{"compound": "NbBaSbO6", "space_group": "Cm", "method": "r2SCAN", "atomic volume [Å^3/atom]": 15.9}
{"compound": "HfZr2BC", "space_group": "C2/c", "method": "r2SCAN", "atomic volume [Å^3/atom]": 16.2}
{"compound": "AuBa2", "space_group": "Cmce", "method": "HSE06", "atomic volume [Å^3/atom]": 51.9}
{"compound": "SnIn2Rh2", "space_group": "P-3m1", "system": "+1.5% biaxial strain parallel to (0001)", "method": "optB86b-vdW", "atomic volume [Å^3/atom]": 19.6}
{"compound": "Na2Rb2SeTe", "space_group": "P4mm", "method": "r2SCAN", "atomic volume [Å^3/atom]": 34.2}
{"compound": "PbCdAg2S4", "space_group": "I-42m", "method": "HSE06", "atomic volume [Å^3/atom]": 25.5}
{"compound": "PbSnCa4Te6", "space_group": "C2/m", "method": "optPBE-vdW", "atomic volume [Å^3/atom]": 33.7}
{"compound": "Al2InP3", "space_group": "Imm2", "system": "-1.2% biaxial strain parallel to (001)", "method": "r2SCAN", "atomic volume [Å^3/atom]": 21.8}
{"compound": "GeO2 (germanium dioxide)", "space_group": "Fm-3m", "experimental value": "GeO2 (P42/mnm): volume 9.23 Å³/atom (diffraction)", "method": "rigid-ion Morse (force field)", "atomic volume [Å^3/atom]": 8.9}
{"compound": "BiZnI", "space_group": "Cmcm", "system": "uniaxial strain ∥ [001]: -1.6%", "method": "r2SCAN+D3(BJ)", "atomic volume [Å^3/atom]": 35.6}
{"compound": "Zr3S2Se4", "space_group": "P-3m1", "system": "+2% biaxial strain parallel to (0001)", "method": "SCAN+rVV10", "atomic volume [Å^3/atom]": 25.5}
{"compound": "Hf2ZrCaO7", "space_group": "C2", "system": "+1% biaxial strain parallel to (001)", "method": "HSE06", "atomic volume [Å^3/atom]": 15.6}
{"compound": "Zr4CN3", "space_group": "Pmmm", "method": "LDA", "atomic volume [Å^3/atom]": 11.7}
{"compound": "InNb5", "space_group": "P4/mmm", "method": "PET-OMat-S (machine-learned potential)", "atomic volume [Å^3/atom]": 18.9}
{"compound": "GaSbO3", "space_group": "R3m", "system": "at a pressure of 1.5 GPa", "method": "SG4", "atomic volume [Å^3/atom]": 12.3}
{"compound": "GaAgSc2", "space_group": "Fm-3m", "method": "r2SCAN+rVV10", "atomic volume [Å^3/atom]": 19.2}
{"compound": "AlSc2N", "space_group": "P6_3/mmc", "method": "optB86b-vdW", "atomic volume [Å^3/atom]": 16.0}
{"compound": "θ-alumina", "system": "at a pressure of 4.5 GPa", "experimental value": "Al2O3 (C2/m) at ambient pressure: volume 9.37 Å³/atom (diffraction)", "method": "PBEsol", "atomic volume [Å^3/atom]": 9.2}
{"compound": "Ga3AsSb2", "space_group": "P3m1", "method": "optPBE-vdW", "atomic volume [Å^3/atom]": 28.3}
{"compound": "Zr3LaN4", "space_group": "Pm-3m", "method": "LDA", "atomic volume [Å^3/atom]": 13.0}
{"compound": "In4Ni3Cu", "space_group": "Im-3m", "method": "LDA", "atomic volume [Å^3/atom]": 14.7}
{"compound": "ordered Ga0.5Al0.5P", "space_group": "P-4m2", "system": "+0.5% biaxial strain parallel to (001)", "method": "PET-OMAD-S (machine-learned potential)", "atomic volume [Å^3/atom]": 20.4}
{"compound": "In2Cu3Te2", "space_group": "R-3m", "method": "r2SCAN", "atomic volume [Å^3/atom]": 22.5}
{"compound": "Pt (platinum)", "space_group": "R-3m", "experimental value": "Pt (Fm-3m): volume 15.09 Å³/atom (diffraction)", "method": "LDA", "atomic volume [Å^3/atom]": 14.9}